DFT results

1. LaPdNiZn [R3m, #160]: PET-OMat-S (machine-learned potential) (remark: without LO-TO splitting) highest Γ-point phonon frequency 212 cm⁻¹
2. BaCu3O4 [Cmmm, #65]: r²SCAN (remark: without LO-TO splitting) highest Γ-point phonon frequency 593 cm⁻¹
3. SnPbAuI7 [P1, #1]: r²SCAN (remark: without LO-TO splitting) highest Γ-point phonon frequency 186 cm⁻¹
4. Sc2NbZn [P4/mmm, #123], under biaxial strain of -3.6% in the (100) plane, other dimensions fixed: GGA-PBEsol (remark: without LO-TO splitting) highest Γ-point phonon frequency 263 cm⁻¹
5. SnSe2 [I-42d, #122]: vdW-DF2 (remark: doubtful: it relaxed to a cell whose proportions differ from the given one's by over 8%; without LO-TO splitting) highest Γ-point phonon frequency 206 cm⁻¹
6. KNaLiSb [R3m, #160]: GGA-PBEsol (remark: without LO-TO splitting) highest Γ-point phonon frequency 305 cm⁻¹
7. Ba2Ag3Ga [Pmm2]: HSE (remark: without LO-TO splitting) highest Γ-point phonon frequency 151 cm⁻¹
8. marcasite FeS2, under 8 GPa pressure: PET-OMAD-S (machine-learned potential) (remark: without LO-TO splitting) highest Γ-point phonon frequency 485 cm⁻¹ [expt.: FeS2 (Pnnm) at ambient pressure: highest zone-centre phonon 455 cm⁻¹ (Raman scattering)]